DFT results

Sr3Ga2As4 [C2/c]; LDA; bulk modulus K 51 GPa
tetragonal Cd1 Ga2 N4 Sn1 [I-42m, No. 121]; r²SCAN; bulk modulus K 163 GPa
monoclinic O7 Si2 Sm2 [P2$_1$/c, No. 14]; r²SCAN; bulk modulus K 115 GPa
tetragonal Y1 Zn11 [I4$_1$/amd, No. 141]; r²SCAN; bulk modulus K 97 GPa
rhombohedral Sb1 Tb1 Te3 [R3m, No. 160]; r2SCAN+rVV10; bulk modulus K 31 GPa
monoclinic Al1 Hf1 Mn8 Zr2 [Cm, No. 8]; r²SCAN; bulk modulus K 76 GPa
cubic Nb1 Tc2 Zr1 [Fm-3m, No. 225]; r²SCAN; bulk modulus K 216 GPa
LiRhSn4 [I4/mcm]; r2SCAN+rVV10; bulk modulus K 77 GPa
VBe4 [I4/mmm]; r²SCAN; bulk modulus K 141 GPa
tetragonal Cr5 V4 [I4/mmm, No. 139]; GGA-PBEsol; bulk modulus K 243 GPa
NaTiSi2O6 [C2/c]; r²SCAN; bulk modulus K 113 GPa [lab value: bulk modulus 115.9 GPa (single crystal, high-pressure single-crystal X-ray diffraction)]
hexagonal Fe3 Ta4 [P6/mmm, No. 191]; r2SCAN+rVV10; bulk modulus K 206 GPa
LiCdAsO4 [Cmcm]; r2SCAN+rVV10; bulk modulus K 106 GPa
trigonal Cu8 Ni1 [P-3m1, No. 164]; r²SCAN; bulk modulus K 170 GPa
trigonal Mn2 O6 Tm1 [P-31m, No. 162]; r2SCAN+U; bulk modulus K 175 GPa
MnRuBe4 [F-43m]; r²SCAN; bulk modulus K 174 GPa
cubic Al1 O4 V2 [Fd-3m, No. 227]; r²SCAN; bulk modulus K 216 GPa
orthorhombic Bi1 Na2 Rb1 [Pmmn, No. 59]; r2SCAN+rVV10; bulk modulus K 10 GPa
triclinic Ag1 Cu3 Ga4 Te8 [P1, No. 1]; r2SCAN+rVV10; bulk modulus K 56 GPa
rhombohedral Mg2 Mn1 O6 W1 [R3, No. 146]; r2SCAN+U; bulk modulus K 148 GPa
monoclinic N3 Sc1 W1 [C2/c, No. 15]; r²SCAN; bulk modulus K 129 GPa
monoclinic Lu1 O9 Ta3 [P2$_1$/m, No. 11]; r²SCAN; bulk modulus K 218 GPa
orthorhombic O4 Ti1 V2 [Cmmm, No. 65]; r2SCAN+U; bulk modulus K 127 GPa
Ca3WO6 [P21/c]; r²SCAN; bulk modulus K 132 GPa